In2H2Te2SO11 (C2/c): theory against experiment

### Volume
| source | value | notes |
|---|---|---|
| r2SCAN+rVV10 | 12.9 Å³/atom | calculated |
| measured | 13.00 Å³/atom | 293 K, diffraction |